First-principles data

crystal & space group & system & experiment & method & volume [Å³ per atom] \\
\hline
tetragonal AlB4N5 & I-4, no. 82 & - & - & r2SCAN & 6.7 \\
tetragonal CaPtSiGe2 & I4mm, no. 107 & biaxial ε∥ = +1.2%, (110) plane & - & HISS & 19.0 \\
tetragonal YBiO2I2 & P4mm, no. 99 & - & - & HSE06+D3(BJ) & 22.8 \\
AgCuZnSiSe4 & I-4 & - & - & HSE06 & 22.9 \\
eta-AuSn4 & Ccce, no. 68 & biaxial ε∥ = +1.6%, (010) plane & unstrained AuSn4 (Aea2): volume = 24.84 Å³/atom (diffraction) & r2SCAN+SOC & 25.7 \\
trigonal Al3NP2 & P3m1, no. 156 & - & - & r2SCAN & 16.8 \\
PbHg3S2Te2 & R3m & - & - & LDA & 30.9 \\
tetragonal TiIn4N5 & I-4m2, no. 119 & - & - & vdW-DF & 16.3 \\
Li2O & Pnma & -0.8% uniaxial strain along [100] & unstrained Li2O (Fm-3m): volume = 8.23 Å³/atom (diffraction) & PET-OMAD-S (machine-learned potential) & 7.6 \\
tetragonal ZrTiAs & I4/mmm, no. 139 & - & - & r2SCAN+SOC & 17.7 \\
trigonal Ga3AsSb2 & P3m1, no. 156 & at 6 gigapascals & - & r2SCAN+SOC & 24.6 \\
K2YO6Cl & Fm-3m & - & - & MACE-MPA-0 (machine-learned potential) & 13.1 \\
Y2NiN2 & I4/mmm & - & - & r2SCAN & 14.3 \\
orthorhombic ScMnFe2Co2 & Imm2, no. 44 & - & - & MACE-MPA-0 (machine-learned potential) & 13.4 \\
monoclinic AgSn2Br5 & C2/c, no. 15 & - & - & r2SCAN & 30.7 \\
cubic MgAl3O & Pm-3m, no. 221 & - & - & MACE-MPA-0 (machine-learned potential) & 14.9 \\